According to mBEEF, rhombohedral AlAs4In6P3 in R3m has a volume per atom of 21.1 Å³/atom.
At the DFT-LDA level, monoclinic Cs2O7U2 in C2/m shows a volume per atom of 18.6 Å³/atom.
At the GGA-PBEsol level, rhombohedral Cd3HgS2Te2 in R3m (remark: without LO-TO splitting) shows a top zone-centre optical mode of 272 cm^-1.
According to SG4, hexagonal Al2B6Mg in P6/mmm (remark: without LO-TO splitting) has a top zone-centre optical mode of 971 cm^-1.
At the r²SCAN level, trigonal Al2N2TaTi3 in P-3m1 (-0.5% uniaxial deformation along [11-20]) shows a lattice parameter a of 2.970 Å, a unit-cell parameter c of 27.76 Å, a theoretical density of 6.388 g/cm3, a mean nearest-neighbor separation of 2.284 Å, a shortest bond length from Al to its first coordination sphere of 2.815 Å and a longest Al–X distance (X = first-shell neighbor) of 2.970 Å.
According to r²SCAN, La2WO6 in Pmn21 (-2.25% biaxial strain in the (001) plane) has a lattice parameter a of 16.21 Å, a b of 8.689 Å, a unit-cell parameter c of 5.651 Å, a theoretical density of 6.982 g/cm3, a mean nearest-neighbor separation of 2.013 Å and a shortest bond length from O to its first coordination sphere of 1.773 Å. In experiments on La2WO6 (Pmn21), a = 16.555, b = 8.886, c = 5.521 Å (298 K, diffraction, on the paper's own axes).
According to HISS, rhombohedral CsPrS2 in R-3m (under 1 GPa pressure) has a maximum local spin moment of 2.026 μ_B.
According to r²SCAN, trigonal Cd3MgS6Zn2 in P3m1 has a hole effective mass m_h* harmonically averaged over directions of 0.570 mₑ.
At the MACE-MPA-0+D3(BJ) (machine-learned potential) level, orthorhombic La3NbO7 in Pnma shows a compression modulus of 107 GPa.
At the r²SCAN level, monoclinic Cd5HgS3Te3 in Cm (+1.6% isotropic strain within the (001) plane) shows a volume per atom of 30.5 Å³/atom.
According to r²SCAN, Sc5HfLi4 in P4/mmm (on the lattice of Sc5HfCu4) has a mean nearest-neighbor separation of 2.852 Å and an avg. NN distance at the Li site (8 neighbors) of 2.834 Å.
According to rVV10, C6FI2N3O6 in C2 (-2% uniaxial strain along [001]) has a volume per atom of 15.8 Å³/atom.
At the HSE level, monoclinic In2N5Sc2Y in C2/c shows a calculated E_g of 2.65 eV.
According to r²SCAN, Ti2Co3Al in P4/mmm has a lattice parameter a of 2.943 Å, a unit-cell parameter c of 8.795 Å, a theoretical density of 6.529 g/cm3 and a mean nearest-neighbor separation of 2.534 Å.
At the PET-OMat-S (machine-learned potential) level, MgY2 in I4/mmm (+2.25% biaxial strain in the (100) plane) shows a volume per atom of 29.8 Å³/atom.
At the r²SCAN level, tetragonal HfNbSnTi in P4mm (-1.6% isotropic strain within the (001) plane) shows a volume per atom of 19.2 Å³/atom.
At the r2SCAN+rVV10 level, monoclinic CuSe4V2 in C2/m shows a density of states within about 0.2 eV of the Fermi energy of 0.659 states/eV per atom.
At the HSE level, monoclinic AgLaSe3Sr in C2/m shows a shortest bond length from Ag to its first coordination sphere of 2.690 Å and a longest Ag–X distance (X = first-shell neighbor) of 2.776 Å.
At the HSE level, tetragonal Al3Fe2Mn in P4/mmm (remark: doubtful: it relaxed to a cell whose proportions differ from the given one's by over 8%) shows a magnetic moment per atom of 1.49 μ_B/atom.
According to DD-RSH-CAM, orthorhombic CSe2 in Pbcn (under 3 GPa pressure) has a calculated E_g of 2.49 eV.
At the EAM (force field) level, trigonal Co2Fe3Ni5 in P3m1 shows a min. optical phonon freq. at Γ (imag. as negative) of 35.37 cm^-1.
At the r2SCAN+rVV10 level, monoclinic F2PtS2 in C2/m shows a density of states within about 0.2 eV of the Fermi energy of 0.445 states/eV per atom.
According to vdW-DF3-opt2, tetragonal Ag2Cu2Ir3 in I4mm has a density of states within about 0.2 eV of the Fermi energy of 0.731 states/eV per atom.
At the rev-vdW-DF2 level, NbS2 in R3m shows a density of states within about 0.2 eV of the Fermi energy of 0.683 states/eV per atom.
According to r²SCAN, orthorhombic B4CoFeNi6 in Amm2 (under 4 GPa pressure) has a lattice parameter a of 4.149 Å, a b of 7.079 Å, a unit-cell parameter c of 6.962 Å, a theoretical density of 8.287 g/cm3, a mean nearest-neighbor separation of 2.089 Å and a shortest bond length from B to its first coordination sphere of 2.029 Å.
At the rev-vdW-DF2 level, orthorhombic BaFeP2Pt in F222 (-4.5% uniaxial deformation along [110]) shows a magnetic moment per atom of 0.00 μ_B/atom.
According to r2SCAN+rVV10, monoclinic AlCl6Mn in C2/m has a magnetic moment per atom of 0.50 μ_B/atom.
At the HSE06+D3 level, monoclinic Al2S4Te in C2/m (+3% [010]/[100] shear strain) shows a calculated lowest direct band-gap energy E_dir of 2.652 eV, a hole effective mass m_h* harmonically averaged over directions of 0.964 mₑ, an E(ε) − E(0) of 0.212 meV/atom and a shear stress τ of 0.089 GPa.
At the GW (G0W0 from r2SCAN) level, SiH8 in I-4m2 (at 0.5 GPa) shows a calculated lowest direct band-gap energy E_dir of 11.16 eV.
According to GGA-PBEsol, monoclinic C4Ge5Si7 in Pm has a volume per atom of 15.5 Å³/atom.
According to r²SCAN, tetragonal CrNi6P in P4/mmm has an E_form of -0.13 eV per atom.
At the HSE level, tetragonal Br2Cl2MgNa2 in I4/mmm shows a theoretical density of 2.708 g/cm3, a mean nearest-neighbor separation of 2.633 Å, a lattice parameter a of 4.893 Å, a unit-cell parameter c of 15.41 Å and an avg. NN distance at the Na site (9 neighbors) of 3.325 Å.